Task: estimate the r²SCAN+D4 result for RbO2Cl in Cmcm (remark: without LO-TO splitting).
Answer: highest-frequency Γ mode without LO–TO splitting 830 cm⁻¹

Task: estimate the BEEF-vdW result for Rb₂NaKH₄ in #65.
Answer: Debye temperature from elastic constants 218.0 K

Task: estimate the PBEsol result for BaMn₂P₂O in #123.
Answer: bulk modulus 72 GPa

Task: estimate the AK13 result for Ba₄P₂O in #64.
Answer: mean high-frequency relative permittivity 5.923 and mean long-wavelength refractive index 2.434

Task: estimate the vdW-DF3-opt2 result for MgZn₄SeTe₄ in #44.
Answer: heat of formation -0.56 eV atom⁻¹

Task: estimate the HSE06 result for LiHS in #40.
Answer: lowest zone-center optical phonon frequency (negative if imaginary) 133.8 cm⁻¹

Task: estimate the r2SCAN result for MgHg₃Se₃Te in #25 (remark: without LO-TO splitting).
Answer: highest-frequency Γ mode without LO–TO splitting 274 cm⁻¹

Task: estimate the HISS result for VRh in #65.
Answer: density of states N(E) averaged over approximately EF ± 0.2 eV 0.172 states/eV per atom and average vF 4.055 10⁵ m/s

Q: What does GW (G₀W₀@r²SCAN) give for YSeO₃F in #11 (-0.75% uniaxial strain along [100])?
A: The calculated band-gap energy is 6.65 eV.

Task: estimate the r2SCAN result for Ba₆GeO₈ in #225 (remark: without LO-TO splitting).
Answer: highest-frequency Γ mode without LO–TO splitting 469 cm⁻¹

Task: estimate the r2SCAN result for Cu₂ZnSnS₂Te₂ in #42 (at 4 GPa).
Answer: distance from zinc to the furthest atom in its first coordination sphere 2.585 Å and volume strain εV -5.571 %

Q: What does HSE06+D3 give for Kr in Pm-3n (at 3 GPa)?
A: The calculated band-gap energy is 8.46 eV.
In experiments on Kr (solid, Fm-3m) at ambient pressure, the band gap is 11.7 eV (20 K, optical absorption).

Task: estimate the r2SCAN result for Zr₂Pt₂PbSn in #160 (remark: doubtful).
Answer: mean high-frequency relative permittivity 16.85 and mean long-wavelength refractive index 4.105

Q: What does PET-OMat-S (machine-learned potential) give for RhAg4 in I4/m?
A: The volume per atom is 16.9 Å³/atom.

Task: estimate the PBEsol result for AgMnSe₂ in #122 (remark: not the ground state).
Answer: heat of formation -0.14 eV atom⁻¹

Q: What does PET-OMat-S (machine-learned potential) give for GaAlN₂ in #115 (+1.6% biaxial strain in the (001) plane)?
A: The volume per atom is 11.4 Å³/atom.

Task: estimate the r2SCAN result for SnGeSi₄ in #8.
Answer: direction-averaged hole mass mh (harmonic mean) 0.171 m0

Q: What does PBEsol give for Hf2Bi in I4/mmm?
A: The volume per atom is 22.8 Å³/atom.

Q: What does HSE06 give for CsLiGeF₆ in #149?
A: The calculated band-gap energy is 8.48 eV.

Q: What does LDA give for Mg₂EuAs₂ in #164 (-1.5% biaxial strain in the (0001) plane, other dimensions held)?
A: The density of states N(E) averaged over approximately EF ± 0.2 eV is 0.897 states/eV per atom, the spin polarisation near the Fermi level is 97.40 % and the highest spin magnetic moment among all atomic sites is 6.731 μB.

Q: What does HSE06 give for ScZrNi₂ in #123?
A: The bulk modulus is 118 GPa.

Task: estimate the PET-OMAD-S (machine-learned potential) result for In₆PAs₄Sb in #156.
Answer: stiffness matrix element C44 13.03 GPa, VRH Poisson's ratio 0.334, theoretical Vickers hardness (Hv, empirical model) 2.859 GPa, polycrystalline longitudinal elastic wave velocity vl 3.722 km s⁻¹, polycrystalline transverse sound velocity 1.857 km s⁻¹ and Debye temperature from elastic constants 202.4 K

Task: estimate the HSE06 result for rock-salt InP in Fm-3m (-1.5% uniaxial strain along [111]) (remark: without LO-TO splitting).
Answer: highest-frequency Γ mode without LO–TO splitting 156 cm⁻¹
Measurements on unstrained InP (zinc blende, F-43m) find a highest zone-centre phonon of 305 cm⁻¹ (single crystal, 300 K, Raman scattering).

Q: What does LDA give for CsNaMg₂As₂ in #99?
A: The calculated band-gap energy is 0.59 eV.

Q: What does PBEsol give for Zn₂SnGeN₄ in #7?
A: The polycrystalline longitudinal elastic wave velocity vl is 6.497 km s⁻¹, the polycrystalline transverse sound velocity is 3.545 km s⁻¹ and the Debye temperature from elastic constants is 509.7 K.

Task: estimate the PBEsol result for WRu₅ in #189.
Answer: bulk modulus 343 GPa

Q: What does PBE0 give for MgGeN₂ in #156?
A: The calculated lowest direct bandgap is 2.180 eV.
In the lab, MgGeN2 (Pna21) shows a band gap of 4.28 eV (film, optical transmittance).

Q: What does OFR2 give for HfMoSe₄ in #12?
A: The density of states N(E) averaged over approximately EF ± 0.2 eV is 0.758 states/eV per atom and the highest spin magnetic moment among all atomic sites is 0.000 μB.

Task: estimate the HSE12s result for Cd₅STe₄ in #44.
Answer: volume per atom 33.1 Å³/atom

Q: What does HSE06 give for cubic perovskite CaFeO₃ in #221?
A: The lowest zone-center optical phonon frequency (negative if imaginary) is 107.0 cm⁻¹.

Task: estimate the PET-OMAD-S+D3(BJ) (machine-learned potential) result for CdTiSeO₆ in #149 (remark: without LO-TO splitting).
Answer: highest-frequency Γ mode without LO–TO splitting 684 cm⁻¹

Task: estimate the r2SCAN result for RbK₂ScCl₆ in #148 (+1.5% uniaxial strain along [11-20], other dimensions held) (remark: without LO-TO splitting).
Answer: highest-frequency Γ mode without LO–TO splitting 279 cm⁻¹